{"formula": "La1 Se6 Sr2 Ta1", "sg": "R-3", "xc": "DFT (PBEsol)", "atomic volume [A^3/atom]": 29.1}
{"formula": "Bi1 F1 Te1", "sg": "P6₃mc", "case": "under biaxial strain of -2% in the (0001) plane", "xc": "DFT (PBEsol)", "calculated Eg [eV]": 1.25}
{"formula": "Fe7Ga", "sg": "I4/mmm", "xc": "hybrid DFT (HSE06)", "atomic volume [A^3/atom]": 12.6}
{"formula": "A15 V3Ir", "sg": "Pm-3n", "case": "+3% uniaxial strain along [001]", "xc": "BEEF-vdW", "atomic volume [A^3/atom]": 13.9, "measured": "unstrained V3Ir (Pm-3n): volume = 13.70 Å³/atom (diffraction)"}
{"formula": "Br4 Ca1 Li2", "sg": "C2/m", "xc": "r2SCAN+D3(BJ)-ATM", "atomic volume [A^3/atom]": 27.8}
{"formula": "B4 Ta1 V1", "sg": "P6/mmm", "case": "2/2 SL", "xc": "rSCAN", "electronic density of states near the Fermi level (within about 0.4 eV) [states/eV per atom]": 0.364}
{"formula": "cubic strontium difluoride", "sg": "Fm-3m", "xc": "DFT (PBEsol)", "remark": "doubtful: two programs disagree under PBEsol", "directionally averaged lattice thermal conductivity κL at 300 K [W m-1 K-1]": 8.710, "isotopically pure lattice thermal conductivity κ_pure at 300 K, averaged over x, y and z [W m-1 K-1]": 8.722, "measured": "thermal conductivity = 0.1 W/(cm K)"}
{"formula": "Hg1 P4 Sn2 Zn1", "sg": "I-4", "xc": "hybrid DFT (HSE06)", "formation energy from the elements [eV per atom]": -0.14}
{"formula": "As1 Ga4 In1 N3 Sb1", "sg": "Cm", "xc": "PET-OMAD-S (machine-learned potential)", "formation energy from the elements [eV per atom]": -0.10}
{"formula": "Hf3 N4 Ru1", "sg": "Cmmm", "xc": "hybrid DFT (HSE06)", "remark": "doubtful: the cell's symmetry or starting geometry may have kept it from a lower structure", "electronic density of states near the Fermi level (within about 0.2 eV) [states/eV per atom]": 0.316}
{"formula": "Co1 Sc3", "sg": "P6₃/mmc", "xc": "r2SCAN+rVV10", "formation energy from the elements [eV per atom]": 0.06}
{"formula": "AuAgSb4", "sg": "P2/m", "xc": "PET-OMAD-S (machine-learned potential)", "bulk modulus B0 [GPa]": 72}
{"formula": "InSe (indium(II) selenide)", "sg": "Pnnm", "xc": "DFT (PBEsol)", "remark": "doubtful: it relaxed to a cell whose proportions differ from the given one's by over 8%", "static dielectric constant": 24.7, "measured": "InSe (phase not stated): static permittivity = 10.6"}
{"formula": "Zr3S3SeTe2", "sg": "Cm", "case": "+1.5% biaxial strain in the (001) plane", "xc": "r2SCAN+D3(BJ)", "lattice constant a [Å]": 6.487, "lattice constant b [Å]": 11.22, "cell length c [Å]": 6.917, "mass density [g/cc]": 4.818, "⟨dNN⟩ [Å]": 2.668, "min. Zr–1NN distance [Å]": 2.566}
{"formula": "Fe1 Sn4", "sg": "I4/mmm", "xc": "DFT (r2SCAN)", "formation energy from the elements [eV per atom]": 0.21}
{"formula": "As2 Mg1", "sg": "I4₁22", "xc": "DFT (r2SCAN)", "lowest ω_opt(Γ) (< 0 if imaginary) [1/cm]": 84.86, "directionally averaged lattice thermal conductivity κL at 300 K [W m-1 K-1]": 7.186, "phonon thermal conductivity perpendicular to the c-axis at 300 K [W m-1 K-1]": 6.110, "κL along the c axis at 300 K [W m-1 K-1]": 9.336, "isotopically pure lattice thermal conductivity κ_pure at 300 K, averaged over x, y and z [W m-1 K-1]": 7.250}